Task: estimate the r2SCAN+rVV10 result for Cd2SiS4 (space group I-4).
Answer: average volume per atom 23 Å3/atom

Q: What does G0W0 with spin-orbit coupling give for InScO3 (space group R-3)?
A: The calculated E_gap is 5.3 eV.

Q: What does r2SCAN+rVV10 give for a (001) slab of VO2F (space group P4/n)?
A: The surface formation energy is 0.2 J/m².

Task: estimate the DFT-HSE06 result for NbFeO4 (space group I41md).
Answer: formation energy -2.3 eV/atom

Q: What does r2SCAN+rVV10 give for 2H-NbLiS2 (space group P63/mmc)?
A: The calculated density is 4.34 g cm⁻³, the decomposition energy (negative if stable) is -66 meV per atom and the cohesive energy is 5.16 eV/atom.

Q: What does DFT-r2SCAN give for Ba3As14 (space group R-3m)?
A: The calculated density is 1.96 g cm⁻³, the decomposition energy (negative if stable) is 154 meV per atom and the cohesive energy is 3.14 eV/atom.

Task: estimate the r2SCAN+rVV10 result for ZrTiO4 (space group I-4m2).
Answer: formation energy -3.5 eV/atom
In experiments on ZrTiO4 (orthorhombic alpha-PbO2 type, disordered, Pbcn), the formation enthalpy is -2015 kJ/mol, or -3.481 eV/atom (powder, 298 K, oxide-melt solution calorimetry with tabulated oxide enthalpies).

Q: What does r2SCAN+U give for Ti3GaO8 (space group C2/m)?
A: The average volume per atom is 10 Å3/atom.

Q: What does DFT-HSE06 give for Cd6ZnS7HCl (space group Pm)?
A: The calculated E_gap is 2.3 eV.

Q: What does DFT-r2SCAN give for CdBe4Po3Te2 (space group Imm2)?
A: The G is 29 GPa and the elastic modulus is 73 GPa.

Task: estimate the r2SCAN+rVV10 result for Cu2GeTe3 (space group Cc).
Answer: magnetization M 0.0 μ_B/atom

Task: estimate the DFT-r2SCAN result for SnAl3ZnP5 (space group P1).
Answer: calculated density 3.27 g cm⁻³, decomposition energy (negative if stable) 6 meV per atom and cohesive energy 3.79 eV/atom

Q: What does DFT-r2SCAN give for Sr4GeTe2 (space group I-42d)?
A: The K_0 is 32 GPa.

Task: estimate the DFT-r2SCAN result for Mn4AlSn2Sb2 (space group P2/m).
Answer: average volume per atom 21 Å3/atom

Task: estimate the DFT-r2SCAN result for the (104) surface of ThOs2P2 (space group P4/nmm).
Answer: surface formation energy 1.7 J/m²

Task: estimate the DFT-r2SCAN result for Aurivillius-phase Ti4Bi4BaO15 (space group Cmc21).
Answer: formation energy -2.5 eV/atom

Task: estimate the DFT-PBEsol result for a (0001) slab of V2CP2 (space group P63/mmc).
Answer: work function Φ 5.4 eV

Task: estimate the DFT-r2SCAN result for the (10-10) surface of Pt2In3 (space group P-3m1).
Answer: work function Φ 4.3 eV

Task: estimate the HSEsol result for SrTh3CN3 (space group Pm-3m).
Answer: magnetization M 0.0 μ_B/atom

Task: estimate the DFT-HSE06 result for PbGe24Si11O72 (space group P1).
Answer: calculated E_gap 4.5 eV

Task: estimate the DFT-r2SCAN result for Al20Ti2Pr (space group Fd-3m) (remark: 4f moments left out).
Answer: magnetization M 0.0 μ_B/atom

Task: estimate the r2SCAN+rVV10 result for InSbSe3 (space group P321).
Answer: magnetization M 0.0 μ_B/atom

Q: What does DFT-r2SCAN give for NiRh2 (space group Immm)?
A: The calculated density is 11.40 g cm⁻³, the decomposition energy (negative if stable) is 42 meV per atom, the cohesive energy is 5.14 eV/atom and the total DOS at the Fermi energy is 1.39 per eV per atom.

Q: What does r2SCAN+rVV10 give for La2Se3 (space group Pnma)?
A: The G is 33 GPa and the elastic modulus is 85 GPa.

Q: What does r2SCAN+rVV10 give for BeBa5B2N6 (space group I4/mmm)?
A: The G is 35 GPa and the elastic modulus is 91 GPa.

Q: What does HSE06 with spin-orbit coupling give for Cd3ZnTe4 (space group P63mc)?
A: The calculated E_gap is 1.4 eV.

Task: estimate the DFT-r2SCAN result for Zn9Pd9Si2 (space group I4mm).
Answer: γ (most stable face and termination) 1.32 J/m², work function of the most stable termination of the lowest-energy surface 4.58 eV and proportion of silicon on the lowest-energy crystal face as viewed from above 12 %

Task: estimate the DFT-r2SCAN result for Hf4Si3As5 (space group Pmm2).
Answer: K_0 129 GPa

Q: What does a learned potential, on a structure that the potential relaxed and DFT didn't give for V2OF8 (space group Pc)?
A: The MLIP-relaxed volume (no DFT relaxation) is 13.50 Å3/atom, the MLFF formation energy E_form of the MLFF-optimised structure without DFT re-optimisation is -2.621 eV/atom and the machine-learned force field energy above the hull of competing phases (MLFF-optimised geometry, not optimised by DFT) is 23 meV per atom.

Q: What does DFT-HSE06 give for PtCuBiS3 (space group P212121)?
A: The average volume per atom is 21 Å3/atom.
As measured, it has a volume of 20.32 Å³/atom (diffraction).

Q: What does DFT-r2SCAN give for TaAlPd3Se4 (space group P-43m)?
A: The calculated E_gap is 0.0 eV.

Task: estimate the DFT-r2SCAN result for FeSi-type OsSi (space group P213) (no spin).
Answer: calculated density 13.46 g cm⁻³ and cohesive energy 6.77 eV/atom
In the lab, OsSi (P213) shows a density of 13.704 g/cm³ (X-ray).